{"compound": "cubic InN", "method": "AM05", "atomic volume [Å3/atom]": 15.9, "expt.": "InN (P63mc): volume = 15.39 Å³/atom (diffraction)"}